Simulation summary

| Crystal | Space group | System | Functional | Remark | Result | measured |
|---|---|---|---|---|---|---|
| CsNaLi₂Te₂ | #99 | - | PBEsol | - | bulk modulus 16 GPa | - |
| BaMg₂Au | #63 | - | r2SCAN | - | lowest optical-branch frequency at the BZ center (negative for an imaginary mode) 49.67 1/cm | - |
| CuGePO | R3m | - | SevenNet-0 (machine-learned potential) | - | formation energy -0.44 eV per atom | - |
| Mg₃SnSe₄ | #123 | - | r2SCAN | - | ρ_calc 4.674 g/cm^3; mean nearest-neighbor separation 2.725 angstrom; lattice parameter along the a axis 4.013 angstrom; c 11.20 angstrom; ⟨d⟩ from the Se site to its 6 NNs 2.825 angstrom | - |
| VRu₂Zn | #123 | P = 12 GPa | PBEsol | - | lowest optical-branch frequency at the BZ center (negative for an imaginary mode) 89.75 1/cm | - |
| WMo₂Se₂Te₄ | #156 | -1% equibiaxial strain in (0001) | SCAN+rVV10 | - | cell volume per atom 23.9 A^3/atom | - |
| CuAlS₂ (copper aluminum disulfide) | #194 | under uniaxial strain of -1.2% in the [112̄0] direction | GAM | - | cell volume per atom 18.9 A^3/atom | unstrained CuAlS2 (I-42d): volume 18.57 Å³/atom (diffraction) |
| GeO₂ (germanium dioxide) | #46 | under uniaxial strain of -2% in the [100] direction | r2SCAN | doubtful: two programs disagree under PBEsol | lattice parameter along the a axis 10.68 angstrom; mean nearest-neighbor separation 1.735 angstrom; shortest Ge–X distance (X in the first shell) 1.726 angstrom; longest center-to-vertex distance in the Ge coordination polyhedron 1.751 angstrom | - |
| Ta3Nb | Fm-3m | - | PET-OMAD-S (machine-learned potential) | - | bulk modulus 169 GPa | - |
| LuScIn | P4/nmm | - | HISS | - | average DOS within approximately ±0.2 eV of the Fermi level 0.630 states/eV per atom | - |
| Cd₂GeTe₄ | #82 | with the lattice vectors of Hg₂GeTe₄ | SevenNet-l3i5 (machine-learned potential) | without LO-TO splitting | highest phonon wavenumber at q = 0 (without LO–TO splitting) 220 1/cm | - |
| ordered MgSe₀.₅Te₀.₅ | #122 | - | PBEsol+SOC | - | calculated minimum vertical band gap 2.043 eV | - |
| Sn₂GeS₃ | #8 | - | r2SCAN | doubtful: it relaxed to a cell whose proportions differ from the given one's by over 8% | maximum zone-centre vibrational frequency of the computational cell 259.8 1/cm | - |
| BaS₂ (barium disulfide) | #140 | - | DD-r²SCANH | - | calculated Eg 3.01 eV | BaS2 (C2/c): band gap 2.7 eV (film, 295 K, optical transmission) |
| RbMgCuSe₂ | #67 | - | MACE-MPA-0 (machine-learned potential) | - | bulk modulus 17 GPa | - |
| VPd₂ | #71 | under uniaxial strain of -0.8% in the [001] direction | HSE06 | - | cell volume per atom 14.0 A^3/atom | unstrained VPd2 (Immm): volume 14.18 Å³/atom (diffraction) |
| Hf₂MoVN₂ | #6 | - | HSE06 | doubtful: it includes the strain energy of another functional's geometry | formation energy -0.93 eV per atom | - |
| ordered Sn₀.₂₅Ge₀.₆₂₅Si₀.₁₂₅ | #160 | - | PBEsol | - | average DOS within approximately ±0.2 eV of the Fermi level 0.163 states/eV per atom | - |
| ScIn2AuO6 | P-1 | - | SCAN+rVV10 | - | formation energy -1.99 eV per atom | - |
| post-perovskite magnesium metagermanate | - | - | HSE06 | - | calculated Eg 4.74 eV | MgGeO3 (Pbca): optical gap 5.68 eV (polycrystal, 295 K, diffuse reflectance) |
| CsCaP | #189 | - | PET-MAD-S 1.6+D3(BJ) (machine-learned potential) | - | lowest optical-branch frequency at the BZ center (negative for an imaginary mode) -131.9 1/cm | - |
| ordered Si₀.₅Ge₀.₅ | #95 | under uniaxial strain of +2.4% in the [001] direction | GFN1-xTB (tight binding) | - | calculated minimum vertical band gap 0.327 eV | - |
| Ti₂ZnGa | #139 | - | mBEEF | - | cell volume per atom 15.3 A^3/atom | - |
| Bi₂S₂Se | #166 | under uniaxial strain of +0.8% in the [11̄00] direction | r²SCAN+D3(BJ) | - | c 28.32 angstrom; ρ_calc 6.862 g/cm^3; mean nearest-neighbor separation 2.799 angstrom; shortest S–X distance (X in the first shell) 2.732 angstrom; longest center-to-vertex distance in the S coordination polyhedron 2.740 angstrom; avg. transverse strain εT -0.269 % | - |
| La2Ag2SiZn | P3m1 | on the lattice of La2Ag2SiSn | r2SCAN | - | average DOS within approximately ±0.2 eV of the Fermi level 0.915 states/eV per atom; Drude ħω_p (rms average over x, y and z) 3.244 eV; Drude plasma frequency for light polarized in the basal plane 3.199 eV; intraband plasma energy for polarisation parallel to the c axis 3.331 eV; product of resistivity and electron mean free path, averaged over directions 15.98 10⁻¹⁶ Ω m²; in-plane ρλ product 18.17 10⁻¹⁶ Ω m² | - |
| ZrNbAl₄ | #216 | +1% (001) biaxial strain, out-of-plane dimension fixed | PBEsol | - | lowest optical-branch frequency at the BZ center (negative for an imaginary mode) 134.0 1/cm | - |
| KNa2Au3Sb2 | R-3m | - | PET-OMAD-S (machine-learned potential) | - | bulk modulus 30 GPa | - |
| L10 VPt | - | ε = +2% along [001], all other strain components zero | PBEsol | - | calculated Eg 0.00 eV | - |
| Sr₂AuP | #225 | - | PBEsol+D3 | - | lowest optical-branch frequency at the BZ center (negative for an imaginary mode) 78.30 1/cm | - |
| K₂PbSnCl₆ | #146 | - | HISS | - | calculated minimum vertical band gap 3.985 eV | - |
| CaMgS₂ | #123 | - | LC-ωPBE | - | calculated Eg 8.09 eV | - |
| In₄Al₂NSbAs₄ | #6 | under uniaxial strain of +1.5% in the [100] direction | r2SCAN | without LO-TO splitting | highest phonon wavenumber at q = 0 (without LO–TO splitting) 489 1/cm | - |